C<sub>8</sub>H<sub>6</sub>Te<sub>2</sub> in P2<sub>1</sub>/c, monoclinic, 0.5 GPa by HSE06+D3 -> average volume per atom 13 A^3/atom
In2Sb2S3Te3 in P2/m by r²SCAN+D3(BJ) -> average volume per atom 27 A^3/atom
Zn<sub>4</sub>Pb<sub>6</sub>Se<sub>4</sub>TeS<sub>5</sub> in Pm, monoclinic by DFT-PBEsol -> average volume per atom 25 A^3/atom
In<sub>6</sub>Te<sub>2</sub>S in C2/m, monoclinic by DFT-PBEsol -> average volume per atom 28 A^3/atom
GaIn<sub>7</sub>Se<sub>4</sub>S<sub>4</sub> in P3m1, trigonal, [0001] axis strained uniaxially by +0.75% by rev-vdW-DF2 -> average volume per atom 28 A^3/atom
tetradecafluoropentacene in C2/m, monoclinic, 4 GPa by HSE06+D3 -> average volume per atom 11 A^3/atom; vs measured: C22F14 (C2/m) at ambient pressure: volume 12.50 Å³/atom (diffraction)
selenious anhydride in P2<sub>1</sub>2<sub>1</sub>2<sub>1</sub>, orthorhombic, 3 GPa by PET-OMAD-S+D3(BJ) (machine-learned potential) -> average volume per atom 13 A^3/atom; vs measured: SeO2 (P42/mbc) at ambient pressure: volume 14.58 Å³/atom (139 K, diffraction)
Na2Li2MgZnTe4 in Cm, +3.6% uniaxial strain along [010] by DFT-HSE06 -> average volume per atom 28 A^3/atom
ZnCd<sub>5</sub>SSe<sub>5</sub> in P3m1, trigonal, (0001) biaxial strain, ε = -2% by DFT-r2SCAN -> average volume per atom 27 A^3/atom
Sn<sub>3</sub>GaIr<sub>4</sub>La<sub>2</sub> in P-4m2, tetragonal by r²SCAN+SOC -> average volume per atom 21 A^3/atom
ordered Sn<sub>0.2</sub>Ge<sub>0.8</sub>O in C2/m, monoclinic by SevenNet-l3i5 (machine-learned potential) (remark: doubtful: it relaxed to a cell whose proportions differ from the given one's by over 8%) -> average volume per atom 14 A^3/atom
wurtzite zinc monosulfide by PET-OMAD-S+D3(BJ) (machine-learned potential) -> average volume per atom 19 A^3/atom; vs measured: volume 19.81 Å³/atom (diffraction)